Compound  Symmetry  Case  Theory  Remark  Result  observed
InAlBP3  Imm2  -  rSCAN  -  calculated minimum direct energy gap 0.801 eV  -
Ag4Cu3Al  I4/mmm  -  PBEsol  -  density of states N(E) averaged over approximately E_F ± 0.2 eV 0.296 states/eV per atom  -
Cs2CdSnTeSe3  Cmc2_1  -  HSE06  -  calculated band gap 2.56 eV  -
manganese  Fm-3m  under 10 GPa  PBEsol+SOC  -  density of states N(E) averaged over approximately E_F ± 0.2 eV 1.403 states/eV per atom; ΔH relative to P63/mmc 21.35 meV per atom  -
manganese mononitride  I4/mmm  -  r2SCAN  -  density of states N(E) averaged over approximately E_F ± 0.4 eV 0.301 states/eV per atom; maximum spin magnetic moment on a single atom 3.445 μ_B  MnN (θ, tetragonally distorted rocksalt, I4/mmm): ordered moment = 3.3 μB (for Mn, 298 K, neutron powder diffraction)
NdPd2Sn2  I4/mmm  -  PBEsol+SOC  -  density of states N(E) averaged over approximately E_F ± 0.2 eV 1.661 states/eV per atom; maximum spin magnetic moment on a single atom 3.127 μ_B; maximum absolute local orbital moment 2.768 μ_B  -
RuPt6Ni  P4/mmm  in the unit cell of RuIr6Ni  SOGGA  doubtful  maximum spin magnetic moment on a single atom 0.339 μ_B  -
Pb2CoPO6  Fm-3m  -  PBEsol  -  theoretical density 9.212 g/cm3; mean NN distance 1.955 Å; cell parameter a 7.564 Å; mean distance between the lead site and the 12 closest atoms 2.679 Å  -
Mn2IrO4  Imma  ordering with Imma symmetry, 62% of pairs unlike  HSE06  not the ground state; doubtful: it includes the strain energy of another functional's geometry  E − E(Cmmm ordering) 231.2 meV per atom  -
Te3As4  R-3m  uniaxial [0001] strain of -1.5%  r2SCAN+D3(BJ)  doubtful: the k-mesh, or the interpolation on it, may be too coarse  density of states N(E) averaged over approximately E_F ± 0.4 eV 0.186 states/eV per atom  -
Ta4Mn3  I4/mmm  -  r2SCAN  -  density of states N(E) averaged over approximately E_F ± 0.2 eV 0.239 states/eV per atom  -
Al2Hf2O7  C2/m  -  G0W0+BSE  -  binding energy of the first direct exciton 0.764 eV; 589 nm refractive index with excitonic contributions included 1.886  -
La4CuAg5  Amm2  -  r2SCAN  -  volume 25.7 Å3/atom  -
RbPtO6I  P-31m  -  PBEsol  -  volume 17.4 Å3/atom  -
RhGa2O6  Pnnm  -  PET-OMat-S (machine-learned potential)  -  bulk modulus B_0 116 GPa  -
MoRh8  I4/mmm  -3% biaxial strain parallel to (001), zero out-of-plane strain  PBEsol  -  density of states N(E) averaged over approximately E_F ± 0.2 eV 0.941 states/eV per atom; elastic strain energy 57.71 meV per atom; average in-plane normal stress (+ tensile, − compressive) -23.79 GPa  -
ordered Ga0.75Al0.25P0.25As0.75  P3m1  -  r2SCAN  -  cell parameter a 3.959 Å; lattice parameter c 13.06 Å; theoretical density 4.608 g/cm3; mean NN distance 2.417 Å  -
ordered Cd0.25Hg0.75S0.5Te0.5  R3m  uniaxial [1-100] strain of -1%  r2SCAN  -  volume 30.6 Å3/atom  -
orthorhombic barium indate  -  uniaxial [010] strain of +2%  r2SCAN+D3(BJ)  -  calculated band gap 1.40 eV  Ba2In2O5 (Ima2): optical gap = 2.94 eV (at an unstated temperature, by diffuse reflectance spectroscopy, on a polycrystal)
ordered Hf0.5Zr0.5IrCoIn  P-4m2  -  PBEsol+SOC  -  net magnetic moment μ 0.25 Bohr magnetons per atom  -
Ga3Al3Sb2PAs3  Cm  uniaxial [100] strain of +3%  LDA  -  calculated minimum direct energy gap 0.743 eV  -
Mg2AuInS4  I-42m  -  HSE06  -  electron band mass 0.21 m_e  -
Sc3Sb2Te  C2/m  Immm ordered phase  r2SCAN  -  cell parameter a 7.207 Å; b lattice parameter 12.52 Å; lattice parameter c 4.166 Å; theoretical density 5.477 g/cm3; mean NN distance 2.915 Å  -
C16H6F4N2O2  P2_1/c  under 4 GPa  r2SCAN+D3(BJ)  doubtful: two programs disagree under rVV10  electron band mass 3.96 m_e  -